Computed values

formula; symmetry; case; theory; remark; result; measured
Al₂InAsSb₂; Cm; -; HSE06@PBE; -; computed band gap Eg 1.18 eV; -
GeSiS₄; I4̄; -1.5% strain applied along the [001] axis; PBE+D3; -; "strain energy 0.307 meV/atom; stress along the uniaxial loading direction (positive for tension) -0.295 GPa"; -
NbRb₃O₈; I4̄2m; (100) biaxial strain, ε∥ = -1.5%, ε⊥ = 0; MACE-MPA-0 (machine-learned potential); -; "strain energy 2.295 meV/atom; average in-plane stress (tensile positive) -1.429 GPa"; -
Pb2SeTe; R-3m; -0.5% biaxial strain in the (0001) plane; PBE; -; average volume per atom 32.3 Å3/atom; -
Sn₂CuAu; Pmma; +3% axial strain along [010] at fixed cross-section; SevenNet-0 (machine-learned potential); -; "strain energy 4.584 meV/atom; stress along the uniaxial loading direction (positive for tension) 2.183 GPa"; -
Al₅Co₄NbTi₂; Pm; (100) biaxial strain, ε∥ = -2.25%, ε⊥ = 0; rVV10; -; density of states within about 0.4 eV of the Fermi energy 0.754 states/eV per atom; -
Ga₂SeS; P3̄m1; -; PBE+D3(BJ); doubtful; static dielectric constant 9.5; -
rutile-type VF₂; -; under biaxial strain of +1% in the (001) plane; PW91; without LO-TO splitting; highest Γ-point phonon frequency 443 1/cm; -
GaInPAs; P3m1; -; PBE; -; average volume per atom 25.1 Å3/atom; -
YSc2BN4; I4/mmm; -; PBEsol; -; formation enthalpy -1.07 eV atom⁻¹; -
TiMgGeO₅; Amm2; (010) biaxial strain, ε∥ = +2.4%, ε⊥ = 0; r2SCAN+rVV10; -; average electron effective mass 1.04 mₑ; -
GeSi₂; Cm; +1% strain applied along the [100] axis; Tersoff (force field); -; "strain energy 0.906 meV/atom; stress along the uniaxial loading direction (positive for tension) 1.386 GPa"; -
Si2AsP; -; sheet, +1% biaxial strain in its plane; revTPSS; doubtful; ionisation energy 5.80 eV; -
Cu₂YLaSb₄; P4mm; -; SevenNet-l3i5 (machine-learned potential); -; "VRH shear modulus G 23.57 GPa; aggregate Young's modulus Y (VRH) 63.08 GPa; second-order elastic constant C11 103.0 GPa; second-order elastic constant C12 52.01 GPa; second-order elastic constant C13 50.27 GPa; second-order elastic constant C33 79.53 GPa"; -
ReMo₂WS₈; Pmm2; +1.5% strain applied along the [001] axis; GFN1-xTB (tight binding); doubtful: it relaxed to a cell whose proportions differ from the given one's by over 8%; "density of states within about 0.4 eV of the Fermi energy 0.220 states/eV per atom; strain energy 1.310 meV/atom; stress along the uniaxial loading direction (positive for tension) 1.651 GPa"; -
Cu₃Ru; Cmmm; -; PET-OMat-S (machine-learned potential); -; compression modulus 175 GPa; -
In4TeSeS2; P3m1; +1.5% biaxial strain in the (0001) plane; HSE06; -; computed lowest direct bandgap 0.760 eV; -
TiNiAl2; I4/mmm; -; PBEsol; -; net spin moment 0.00 μB/atom; -
Co; Fm3̄m; -; WC; -; compression modulus 237 GPa; bulk modulus 182 GPa (300 K)
NbVS₄; Cmmm; -; PBE; -; net spin moment 0.16 μB/atom; -
In₂TeSe; R3m; -; HSE06; -; computed band gap Eg 0.45 eV; -
GeSi₅; P3m1; -; GFN1-xTB (tight binding); -; directionally averaged hole effective mass (harmonic mean) 0.356 mₑ; -
Sb₃InO₄Se₂; Amm2; pressure: 16 GPa; PBEsol; -; average volume per atom 14.4 Å3/atom; -
Au2P; Fd-3m; -; PBEsol; -; density of states within about 0.2 eV of the Fermi energy 0.259 states/eV per atom; -
wolframite-type WNiO₄; -; -; PBE+U; -; net spin moment 0.00 μB/atom; -
HgZnS2; P3m1; -; PBE; -; "a 4.023 Å; lattice parameter c 6.686 Å; density 5.850 g/cm^3; mean distance to the closest neighbouring atom 2.420 Å"; -
Rb₅PI₂; P4/mmm; pressure: 1 GPa; PBE+D3(BJ); -; average volume per atom 49.2 Å3/atom; -
CrTiSr₂O₆; P4/mmm; -; PBEsol; -; "density of states within about 0.2 eV of the Fermi energy 0.298 states/eV per atom; near-EF spin polarization 94.53 %; largest atomic spin magnetic moment 1.770 Bohr magnetons"; -
Fe; Im3̄m; relaxed from bcc; RPBE; -; "density of states within about 0.2 eV of the Fermi energy 1.035 states/eV per atom; mean Fermi velocity ⟨vF⟩ 3.586 10⁵ m/s; near-EF spin polarization 26.86 %; largest atomic spin magnetic moment 2.373 Bohr magnetons"; ordered moment 2.18 μB (for Fe, spin moment, 3d plus 4s, neutron diffraction)
Al₂GaInN₄; P4̄2m; under biaxial strain of +0.5% in the (001) plane; PBEsol; -; static dielectric constant 10.2; -
Ni₃Pd₂PtCo₂; Pmm2; -; PBE; -; net spin moment 0.89 μB/atom; -
Ge2Si3; C2/m; +1.2% biaxial strain in the (001) plane; PBEsol; doubtful: the gap is so narrow that the bands may be inverted; directionally averaged hole effective mass (harmonic mean) 0.160 mₑ; -